Computed values

Q: What does SevenNet-0 (machine-learned potential) give for NaLaTi2O6 in P4/mmm?
A: The mean atomic volume is 12.0 Å^3/atom.

Q: What does PBE+D3(BJ) give for VZr₂S₂Se₄ in C2/m?
A: The mean atomic volume is 21.6 Å^3/atom.

Q: What does DFT (PBE) give for Ga₂AlP₃ in Imm2?
A: The cell length a is 3.896 Å, the b-axis lattice constant is 11.68 Å, the length of lattice vector c is 5.505 Å, the density is 3.437 g/cc, the average distance from each atom to its closest neighbor is 2.382 Å and the minimum first-shell coordination distance d_min of Al is 2.381 Å.

Task: estimate the Stillinger-Weber (force field) result for HgZn5S6 in P3m1.
Answer: shear modulus (VRH average) 22.78 GPa, aggregate Young's modulus Y (VRH) 62.26 GPa, C11 106.2 GPa, C12 59.38 GPa, C13 62.97 GPa and C33 120.4 GPa

Task: estimate the PET-OMat-S (machine-learned potential) result for rock-salt BaS in Fm-3m (remark: without LO-TO splitting).
Answer: highest-frequency Γ mode without LO–TO splitting 136 1/cm
Experimentally, it has a highest zone-centre phonon of 150 cm⁻¹ (infrared reflection TO mode).

Q: What does DFT (PBEsol) give for GeSi₇ in Cm?
A: The mean atomic volume is 20.4 Å^3/atom.

Task: estimate the DFT-LDA result for an ultrathin sheet of GeSb₂S₂Te₂ (biaxial in-plane strain ε = +0.8%).
Answer: harmonic average of the effective mass of holes over crystal directions 1.496 mₑ

Task: estimate the SevenNet-0 (machine-learned potential) result for HfNb₂CN₂ in P3m1.
Answer: mean atomic volume 11.4 Å^3/atom

Task: estimate the PET-OMat-S (machine-learned potential) result for Ga₃AlSb₂As₂ in Pmm2 (+2% isotropic strain within the (100) plane).
Answer: E_strain 7.046 meV/atom and direction-averaged in-plane stress σip (positive for tension) 2.078 GPa

Q: What does WC give for MnFeCo₃Ni₃ in P4mm (remark: doubtful: it includes the strain energy of another functional's geometry)?
A: The E_f is 0.00 eV atom⁻¹.

Q: What does PET-MAD-S 1.6 (machine-learned potential) give for Ge₂BiSbTe₅ in P1?
A: The mean atomic volume is 33.2 Å^3/atom.

Q: What does SevenNet-l3i5 (machine-learned potential) give for an ultrathin sheet of tantalum(IV) telluride (TaTe₂)?
A: The average two-dimensional elastic modulus E2D is 33.21 N/m.

Q: What does DFT-LDA give for NbTi₃Si₂Ge₂ in Pmmm (under uniaxial strain of -1.5% in the [001] direction)?
A: The computed energy band gap is 0.00 eV.

Q: What does DFT-LDA give for Ge₂SbBiS₅ in P3m1?
A: The mean atomic volume is 21.4 Å^3/atom.

Task: estimate the SevenNet-0 (machine-learned potential) result for Ba2YNbO6 in Fm-3m (-1.5% biaxial strain in the (110) plane).
Answer: E_strain 5.566 meV/atom and direction-averaged in-plane stress σip (positive for tension) -3.894 GPa

Q: What does HSE06@PBE give for Al5GaN6 in P4/mmm?
A: The computed Eg^dir is 4.610 eV.

Task: estimate the DFT (PBEsol) result for simple cubic elemental antimony (under 6 GPa).
Answer: mean atomic volume 26.5 Å^3/atom
Experimentally, Sb (Pm-3m) at ambient pressure has a volume of 31.55 Å³/atom (diffraction).

Q: What does DFT (PBE) give for Pb₂WMoO₈ in I4̄ (+3% isotropic strain within the (100) plane) (remark: doubtful)?
A: The conduction-band effective mass is 1.21 mₑ.

Q: What does DFT (PBE) give for VHfTaC3 in P-3m1 (P-3m1 order with 0% unlike pairs)?
A: The cell length a is 3.157 Å, the length of lattice vector c is 15.25 Å, the density is 11.26 g/cc and the average distance from each atom to its closest neighbor is 2.203 Å.

Q: What does r2SCAN meta-GGA give for tetrataenite (FeNi) (+2% isotropic strain within the (001) plane)?
A: The DOS within ~0.2 eV of EF is 0.624 states/eV per atom, the mean Fermi velocity ⟨vF⟩ is 4.888 10⁵ m/s, the spin polarization P close to the Fermi level is -55.02 % and the largest atomic spin magnetic moment is 2.898 μ_B.
When unstrained FeNi (alloy, Fm-3m) is measured, the ordered moment is 2.6 μB (for Fe, neutron diffuse scattering).

Q: What does MACE-MPA-0 (machine-learned potential) give for Co2Si in P63/mmc?
A: The E_f is -0.39 eV atom⁻¹.
Experiment gives Co2Si (Pnma) a formation enthalpy of -27.6 kcal/mol (298 K, listed as formation energy).

Q: What does DFT (PBEsol) give for matlockite PbFCl (under 6 GPa)?
A: The conduction-band effective mass is 0.38 mₑ.

Q: What does BLYP give for FeCoPtRh in Pmmm (using the FeCoPtNi cell parameters)?
A: The DOS within ~0.2 eV of EF is 1.104 states/eV per atom, the mean Fermi velocity ⟨vF⟩ is 3.140 10⁵ m/s, the spin polarization P close to the Fermi level is 17.95 % and the largest atomic spin magnetic moment is 2.654 μ_B.

Task: estimate the DFT (PBEsol) result for AgCu₂Sn in Pmmn.
Answer: E_f 0.01 eV atom⁻¹